Computed values

r2SCAN+rVV10 gives LaScGe in I4/mmm a maximum local moment m_max of 0.26 μ_B, a saturation magnetization of 0.15 T, an absolute DOS spin polarization at EF of 60 % and an energy gain of the FM state over the most stable alternative spin configuration of 23 meV per magnetic atom. r2SCAN+rVV10 predicts that K2CoIO6 in I4/mmm has a maximum local moment m_max of 2.76 μ_B and a saturation magnetization of 0.00 T. DFT (r2SCAN) gives AlBeRe2Si2 in #99 (remark: the magnetic order is undecided) a maximum local moment m_max of 0.21 μ_B, a saturation magnetization of 0.07 T, an absolute DOS spin polarization at EF of 23 % and an energy gain of the FM state over the most stable alternative spin configuration of 0.6 meV per magnetic atom. DFT (r2SCAN) predicts that RhNi3H4 in #221 has a maximum local moment m_max of 0.22 μ_B, a saturation magnetization of 0.17 T, an absolute DOS spin polarization at EF of 53 % and an energy gain of the FM state over the most stable alternative spin configuration of 1 meV per magnetic atom. DFT (r2SCAN) predicts that LaThZn2 in P4/mmm (remark: the magnetic order is undecided) has a maximum local moment m_max of 0.07 μ_B, a saturation magnetization of 0.02 T, an absolute DOS spin polarization at EF of 0.0 % and an energy gain of the FM state over the most stable alternative spin configuration of 1.2 meV per magnetic atom. DFT (r2SCAN) gives RuMoGe in #62 a maximum local moment m_max of 0.86 μ_B, a saturation magnetization of 0.00 T, an absolute DOS spin polarization at EF of 0.0 % and an energy gain of the FM state over the most stable alternative spin configuration of -25 meV per magnetic atom. DFT (r2SCAN) gives MgLaLi2 in #63 a maximum local moment m_max of 0.42 μ_B, a saturation magnetization of 0.00 T, an absolute DOS spin polarization at EF of 0.0 % and an energy gain of the FM state over the most stable alternative spin configuration of -18 meV per magnetic atom. DFT (r2SCAN) predicts that BaFeO2F in P4/mmm has a maximum local moment m_max of 3.78 μ_B, a saturation magnetization of 0.00 T and an energy gain of the FM state over the most stable alternative spin configuration of -184 meV per magnetic atom. As measured, BaFeO2F (6H hexagonal perovskite, P63/mmc) has an ordered moment of 3.65 μB (for Fe, 300 K, neutron powder diffraction).